{"compound": "hexagonal-diamond Ge", "space_group": "P63/mmc", "system": "-1% uniaxial strain along [11-20]", "method": "GFN1-xTB (tight binding)", "V/N [Å^3/atom]": 24, "observed": "unstrained Ge (Fd-3m): volume = 22.63 Å³/atom (diffraction)"}
{"compound": "Hf2TiSe6", "space_group": "R-3", "system": "+2.4% uniaxial strain along [11-20]", "method": "PBE+D3(BJ)", "V/N [Å^3/atom]": 23}
{"compound": "Zn2SSe", "space_group": "P3m1", "system": "-3.6% biaxial strain in the (0001) plane", "method": "r²SCAN", "V/N [Å^3/atom]": 20}
{"compound": "HfSi4CGe4", "space_group": "R3m", "method": "r²SCAN", "V/N [Å^3/atom]": 19}
{"compound": "Co3Ni2Cu", "space_group": "P-3m1", "method": "SevenNet-l3i5 (machine-learned potential)", "V/N [Å^3/atom]": 11}
{"compound": "ordered Mg0.5Zn0.5S0.75Se0.25", "space_group": "P3m1", "method": "AM05+U", "V/N [Å^3/atom]": 21}
{"compound": "VW2MoSi8", "space_group": "P2/m", "system": "-1% biaxial strain in the (010) plane", "method": "GGA-PBE", "V/N [Å^3/atom]": 13}
{"compound": "KCaI3", "space_group": "Pm-3m", "method": "r²SCAN", "V/N [Å^3/atom]": 46}
{"compound": "NbN", "space_group": "I41md", "method": "GGA-PBE", "V/N [Å^3/atom]": 11, "observed": "NbN (Fm-3m): volume = 10.47 Å³/atom (diffraction)"}
{"compound": "ZrTaSiN", "space_group": "R3m", "method": "r²SCAN", "V/N [Å^3/atom]": 15}
{"compound": "ordered NaCoP0.25As0.75", "space_group": "Pmm2", "method": "GGA-PBEsol", "V/N [Å^3/atom]": 17}
{"compound": "CoNiSi4", "space_group": "R-3m", "system": "+4.5% uniaxial strain along [0001]", "method": "GFN1-xTB (tight binding)", "V/N [Å^3/atom]": 14}
{"compound": "Ge2HfSiN4O2", "space_group": "P1", "system": "+2% uniaxial strain along [010]", "method": "GGA-PBE", "V/N [Å^3/atom]": 15}
{"compound": "tetradymite-type Sb2SeTe2", "space_group": "R-3m", "system": "+0.8% biaxial strain in the (0001) plane", "method": "r²SCAN+D3(BJ)", "V/N [Å^3/atom]": 31, "observed": "unstrained Sb2SeTe2 (R-3m): volume = 30.32 Å³/atom (302 K, diffraction)"}
{"compound": "Pt4TiSi3", "space_group": "Pm", "method": "GGA-PBEsol", "V/N [Å^3/atom]": 15}
{"compound": "beta-quartz SiO2", "system": "-3% uniaxial strain along [1-100]", "method": "PET-OMAD-S (machine-learned potential)", "V/N [Å^3/atom]": 14, "observed": "unstrained SiO2 (P6222): volume = 13.23 Å³/atom (diffraction)"}